DFT results

According to HSEsol, AlCr in #221 (remark: not the ground state; without LO-TO splitting) has a top zone-centre optical mode of 330 cm^-1.

At the DFT (PBEsol) level, TiBaSe3 in #99 shows a compression modulus of 62 GPa.

At the DFT (PBEsol) level, In5AlAs3Bi3 in #156 (remark: without LO-TO splitting) shows a top zone-centre optical mode of 334 cm^-1.

According to MACE-MPA-0 (machine-learned potential), L11 CuPt (at 6 gigapascals) has a V/N of 14 A^3/atom.

According to r2SCAN meta-GGA, rocksalt LaO in #225 ((001) biaxial strain, ε = -1.5%) has a V/N of 17 A^3/atom.

At the evGW@r²SCAN level, Te2Se in #160 shows a calculated lowest direct bandgap of 0.955 eV.

At the HSE06 hybrid DFT level, Heusler GaCo2Ta ((001) biaxial strain, ε = -2.4%) shows a calculated energy gap of 0.0 eV.

At the DFT (PBEsol) level, ZnCuRhSc in #216 shows a min. optical phonon freq. at Γ (imag. as negative) of 125.4 cm^-1.

According to MACE-MPA-0 (machine-learned potential), BeZnSe2 in Pna21 has a V/N of 21 A^3/atom.

According to PET-OMat-S (machine-learned potential), AuCdSr2 in #38 (remark: without LO-TO splitting) has a top zone-centre optical mode of 122 cm^-1.

According to DFT (PBEsol), Ca2SrI6 in #174 has a me* of 0.47 m0.

At the SOGGA11 level, Pt3NiCo5 in #157 shows a formation energy of -0.1 eV per atom.

At the HSE06+D3 level, Sr2TeBr2 in #166 (+0.75% strain applied along the [0001] axis) shows a V/N of 38 A^3/atom.

According to rMS-RPBEl, ordered MgS0.25Se0.25Te0.5 in #160 has a me* of 0.25 m0.

According to TASK, D03-ordered AlFe3 has a DOS near EF (about ±0.2 eV) of 0.842 states/eV per atom, a Fermi-surface average of vF of 3.324 10⁵ m/s, a DOS spin polarization near EF of -66.98 % and a max. atomic spin moment ms of 2.765 μB. Measurements on it find an ordered moment of 2.18 μB (for Fe).

At the EV93 level, PdScAs in #216 shows a me* of 0.85 m0.

According to r2SCAN meta-GGA, TiVB4 in P6/mmm (1 + 1 superlattice) has a DOS near EF (about ±0.4 eV) of 0.307 states/eV per atom, a polarization-averaged intraband plasma energy of 5.662 eV, an in-plane Drude plasma frequency of 5.806 eV, a bare c-axis plasma frequency ωp,c of 5.362 eV, a (ρλ)_avg over directions of 8.931 10⁻¹⁶ Ω m² and an in-plane ρ0 × λ (⊥ c) of 8.338 10⁻¹⁶ Ω m².

At the BEEF-vdW level, In8AgCuAu2 in #139 shows a calculated energy gap of 0.0 eV.

According to r²SCAN+D3(BJ)-ATM, Ru3Nb2 in #139 has a calculated energy gap of 0.0 eV. As measured, Ru3Nb2 (phase not stated) has a band gap of 0 eV (a metal, no gap).

At the DFT (PBEsol) level, GaLa3Sc4O12 in #2 shows a me* of 1.13 m0.

At the HSE06 hybrid DFT level, PbSn3Cs4Sb4 in #156 shows a calculated energy gap of 0.5 eV.

At the r²SCAN+SOC level, Sn4PdCo2 in #166 ((0001) biaxial strain, ε = +1.5%) shows a DOS near EF (about ±0.2 eV) of 0.617 states/eV per atom, a strain energy of 4.855 meV/atom and an average in-plane stress (σxx + σyy)/2 (tensile > 0) of 2.727 GPa.

At the DFT-LDA level, AlFe2Si in #123 ((100) biaxial strain, ε = -2.4%) (remark: without LO-TO splitting) shows a top zone-centre optical mode of 435 cm^-1.

At the DFT (PBEsol) level, Ta4CN3 in Pm shows a room-temperature resistivity of 94 micro-ohm cm.

According to PET-OMat-S (machine-learned potential), Ga2ZnSTe3 in #1 has a θD^el of 218.6 K.

According to DFT (PBEsol), In2Pt2LaB in #123 has a compression modulus of 127 GPa.

According to r2SCAN meta-GGA, Al4Ti2Hf in #139 has a V/N of 17 A^3/atom.

At the r²SCAN+SOC level, Cu4RhPtMg2 in #139 shows a calculated energy gap of 0.0 eV.

According to N12, RhInLi2O4 in #10 has a hole effective mass (harmonic mean over directions) of 2.248 m0.

At the PBEsol on HSE06 bands with spin–orbit coupling level, ordered Mg0.5Zn0.5O in #129 ((001) biaxial strain, ε = -1%) shows an electron mobility averaged over all directions at 300 K of 257.4 cm²/(V s), a directionally averaged electron mobility in the plane of the applied strain at T = 300 K of 269.0 cm²/(V s) and an out-of-plane electron mobility at 300 K under in-plane strain of 234.3 cm²/(V s).

According to rVV10, Sn3CuO4 in Amm2 has a V/N of 18 A^3/atom.

According to optB88-vdW, Au3InSnBi in R3 (+3.6% shear strain between [11-20] and [1-100]) has a DOS near EF (about ±0.2 eV) of 0.409 states/eV per atom.